DFT results

MgCdSn₂O₆ (R3)
functional: RPBE
remark: doubtful: it includes the strain energy of another functional's geometry
formation energy: -1.5 eV atom⁻¹

K₂OsBr₆ (potassium hexabromoosmate) (Fm-3m)
functional: DFT (r2SCAN)
a: 10.35 Å
expt.: a = 10.3 Å (K2PtCl6 type)

MgO (magnesium oxide) (Fm-3m), (110) facet, 9.0 Å slab
functional: MACE-MPA-0 (machine-learned potential)
specific surface energy: 2.0 J/m2
expt.: MgO (Fm-3m): surface energy = 1.2 J/m² (298 K)

ZrTiN2 (R-3m)
functional: DFT (r2SCAN)
formation energy: -1.9 eV atom⁻¹

MgZnSiO₄ (Imma), B_Si, 1-in-8 replacement
functional: r2SCAN+rVV10
remark: doubtful: it includes the strain energy of another functional's geometry
substitutional energy: 4.0 eV

PtTe (R-3m), V_Te⁰, calculated in a cell of 28 atoms
functional: r2SCAN+rVV10
density of states within about 0.4 eV of the Fermi energy: 0.473 states/eV per atom

rock-salt NaCl (Fm-3m)
functional: DFT (PBEsol)
polycrystalline P-wave velocity: 4.641 km/s
transverse elastic wave velocity in the polycrystal: 2.655 km/s
θD^el: 314.0 K
expt.: longitudinal speed of sound = 4.63 km/s (298 K), transverse speed of sound = 2.591 km/s (NaCl structure, polycrystal, derived from elastic constants and density, VRH average), Debye temperature = 321 K (0 K)

InGaN₂ (R3m)
functional: DFT (PBE)
a: 3.392 Å
unit cell dimension c: 16.73 Å
density: 6.352 g/cm^3
average nearest-neighbor distance ⟨dNN⟩: 2.016 Å
minimum atomic pair distance r_min: 1.943 Å

Hg6ScZr (P-6m2), neutral Sc-on-Hg antisite (site 1 of 2), 24-atom cell
functional: r2SCAN+SOC
density of states within about 0.4 eV of the Fermi energy: 0.569 states/eV per atom

(100) SiHfO₄ surface (P4/nbm), 10.1 Å slab
functional: revPBE
remark: doubtful: it includes the strain energy of another functional's geometry
specific surface energy: 0.5 J/m2

Na₂ZnHgH₆ (Fm-3m)
functional: DFT (PBEsol)
remark: doubtful: the cell and its end members may not have kept one structure
NaZnH₃–NaHgH₃ mixing energy (Pm-3m endmembers as reference): 15.91 meV atom⁻¹

ZrTiSe₄, two-dimensional (2D) nanosheet
functional: r2SCAN+SOC
density of states within about 0.4 eV of the Fermi energy: 0.132 states/eV per atom

InAl₂As₃ (P3m1)
functional: DFT (PBE)
computed Eg^dir: 0.662 eV

Zn2SnGeO6 (R3), Ga substituting for Ge, 1 in 4
functional: DFT (PBE)
computed maximum gap around the Fermi energy: 1.270 eV
computed ε(lowest unoccupied) − ε(highest occupied): 0.000 eV

famatinite Cu3SbS4 (I-42m), Cd substituting for Cu (site 1 of 2), 1 in 12
functional: DFT (PBEsol)
density of states within about 0.4 eV of the Fermi energy: 0.339 states/eV per atom

PdTiMoS₆ (Cm)
functional: PBE+D3(BJ)
a: 11.38 Å
unit-cell parameter b: 3.145 Å
unit cell dimension c: 9.625 Å

Fe₂CoNi (P4/mmm)
functional: DFT (PBE)
a: 2.907 Å
unit cell dimension c: 5.449 Å
density: 8.269 g/cm^3
average nearest-neighbor distance ⟨dNN⟩: 2.464 Å
minimum atomic pair distance r_min: 2.462 Å

(11-20) GePb₃C₃Sn surface (P3m1), 5.9 Å slab
functional: DFT (PBEsol)
average nearest-neighbor distance ⟨dNN⟩: 2.116 Å
z_max − z_min of the slab's atomic positions: 4.857 Å
minimum atomic pair distance r_min: 1.292 Å

(001) trirutile cobalt tantalate surface, 9.0 Å slab
functional: DFT (PBEsol)
specific surface energy: 2.2 J/m2

Rb4MoSe2S2 (Cmm2)
functional: r2SCAN+rVV10
net magnetization: 0.2 Bohr magnetons per atom

SnCuO₂ (P4mm)
functional: PBE+D3(BJ)
density of states within about 0.2 eV of the Fermi energy: 0.436 states/eV per atom
Fermi-surface average of vF: 3.267 10⁵ m/s

(100) AlCu surface (C2/m), 8.6 Å slab
functional: DFT (PBE)
average nearest-neighbor distance ⟨dNN⟩: 2.588 Å
z_max − z_min of the slab's atomic positions: 6.541 Å
minimum atomic pair distance r_min: 2.571 Å

HfNbN₂ (P-6m2)
functional: DFT (PBEsol)
density of states within about 0.4 eV of the Fermi energy: 0.347 states/eV per atom

(100) B19 WIr surface (Pmma), 11.1 Å slab
functional: DFT (PBEsol)
specific surface energy: 3.0 J/m2

(11-20) rhombohedral germanium telluride surface, 6.3 Å slab
functional: PET-OMAD-S (machine-learned potential)
specific surface energy: 0.5 J/m2

antifluorite sodium sulfide (Fm-3m)
functional: revPBE
atomic volume: 25 Å³ per atom
expt.: volume = 23.39 Å³/atom (diffraction)

Sc4AlN5 (C2/m), (100) surface, 18.0 Å film
functional: DFT (PBE)
remark: doubtful: it includes the strain energy of another functional's geometry
specific surface energy: 3.4 J/m2

CsI (cesium iodide) (Fm-3m), (110) facet, 10.8 Å slab
functional: DFT (PBEsol)
specific surface energy: 0.2 J/m2

(110) ZrSi2-type hafnium disilicide surface, 7.1 Å slab
functional: PW91
density of states within about 0.2 eV of the Fermi energy: 0.404 states/eV per atom

MnReSb₈ (P1)
functional: RPBE
remark: doubtful: the cell and its end members may not have kept one structure
ReSb₄–MnSb₄ mixing energy (P-1 endmembers as reference): 21.99 meV atom⁻¹

frankdicksonite (barium fluoride), V_Ba⁰, supercell size: 24 atoms, chemical potential limit: Ba-rich
functional: SevenNet-l3i5+D3(BJ) (machine-learned potential)
ΔEf: 12.5 eV

WMoSe₄ (Pmma), two-dimensional (2D) nanosheet, layer count 1
functional: HSE06@PBE
computed Eg^dir: 2.054 eV
expt.: bulk WMoSe4 (alloy, P63/mmc): smallest direct gap = 1.6 eV (80 K, reflectance)